Simulation summary

infinite-layer SrCuO$_2$ (P4/mmm), (001) plane strained biaxially by -0.8% / hybrid DFT (HSE06) / softest optical mode frequency at q = 0 (negative if unstable) 153.6 cm-1
Ca$_6$Se$_3$O$_2$ (C2/m), +1% (001) biaxial strain, out-of-plane dimension fixed / DFT (r2SCAN) / softest optical mode frequency at q = 0 (negative if unstable) 47.99 cm-1
ZrCoNiSi$_2$ (I$\bar{4}$m2), uniaxial strain ∥ [001]: +2%, transverse dimensions constant / DFT-PBEsol / magnetization M 0.10 μB per atom
Rh3Sb (P63/mmc) / SevenNet-0 (machine-learned potential) / mean atomic volume 15.7 Å^3/atom
Cu$_4$ZrS$_4$ (I$\bar{4}$2m), (110) plane strained biaxially by -0.8% / MACE-MPA-0 (machine-learned potential) / mean atomic volume 18.5 Å^3/atom
Na$_3$AuI$_2$ (I4/mmm) / DFT (r2SCAN) / effective mass of electrons 0.60 m_e
β-moly disilicide (P6$_2$22), under +3.6% shear between [1$\bar{1}$00] and [0001] / DFT (r2SCAN) / ΔE vs. the undeformed cell 8.417 meV atom⁻¹ / shear stress σ$_s$ 5.630 GPa
WGe3O8 (Immm) / DFT-PBEsol / ρ 7.240 g/cc / nearest-neighbor distance averaged over all atoms 1.925 angstrom / cell parameter a 6.055 angstrom / cell length b 6.298 angstrom / c-axis length 6.373 angstrom / average nearest-neighbor distance around Ge (CN = 6) 1.939 angstrom
MoTaSnSe$_6$ (P3m1) / SCAN+rVV10 / computed electronic band gap 0.00 eV
BaCu2O2 (I41/amd), +1.5% shear strain between [100] and [001] / DFT (LDA) / computed min. direct gap 1.375 eV
VPt (Pm$\bar{3}$m) / PET-OMat-S (machine-learned potential) / mean atomic volume 15.1 Å^3/atom; vs lab value: VPt (P4/mmm): volume 14.08 Å³/atom (diffraction)
ordered In$_{0.25}$Ga$_{0.5}$Al$_{0.25}$P (P$\bar{4}$2m), +1% (001) biaxial strain, out-of-plane dimension fixed / DD-r2SCANH / computed electronic band gap 2.15 eV
ordered Sc$_{0.25}$In$_{0.5}$Al$_{0.25}$N (Cmmm) / DFT-PBEsol (remark: doubtful) / static relative permittivity 82.4
Cs$_2$MgC$_2$O$_6$ (R$\bar{3}$m) / MACE-MPA-0 (machine-learned potential) (remark: without LO-TO splitting) / highest optical phonon frequency at Γ 1357 cm-1
In$_3$P$_2$As (P6$_3$mc) / PET-MAD-S 1.6+D3(BJ) (machine-learned potential) (remark: without LO-TO splitting) / highest optical phonon frequency at Γ 332 cm-1
PbV$_2$O$_6$ (lead(II) metavanadate) (C2/m) / DFT (r2SCAN) / softest optical mode frequency at q = 0 (negative if unstable) 49.17 cm-1
VMoSi$_4$ (C2/m) / DFT (r2SCAN) / enthalpy of formation -0.43 eV/atom
SnO (tin(II) oxide) (Pmn2$_1$), under +2.4% shear between [100] and [001] / hybrid DFT (HSE06) / computed electronic band gap 2.08 eV; vs lab value: unstrained SnO (P4/nmm): band gap 0.7 eV (indirect, approximate)
CaYPtGa (Amm2) / DFT-PBEsol / polycrystalline Poisson's ratio ν (Hill average) 0.355 / longitudinal wave speed c$_L$ in a polycrystal 3.661 km/s / shear sound speed (polycrystalline) 1.736 km/s / elastic-constant Debye temperature T$_D$ 204.8 K
PtCl3I (C2/m), -1.2% biaxial strain in the (001) plane / PET-MAD-S 1.6+D3(BJ) (machine-learned potential) (remark: doubtful) / ΔE vs. the undeformed cell 1.284 meV atom⁻¹ / mean in-plane stress σ$_∥$ (positive = tensile) -0.673 GPa
Hf$_3$Cu$_2$Zn (P4/mmm) / DFT-PBEsol / bulk modulus K 133 GPa
KCaIrH$_6$ (F$\bar{4}$3m) / MACE-MPA-0 (machine-learned potential) / bulk modulus K 43 GPa
V$_8$Pd (I4/mmm) / SG4 / mean atomic volume 13.2 Å^3/atom
Hf$_2$RuN$_3$ (I4/mmm) / DFT (LDA) / enthalpy of formation -1.46 eV/atom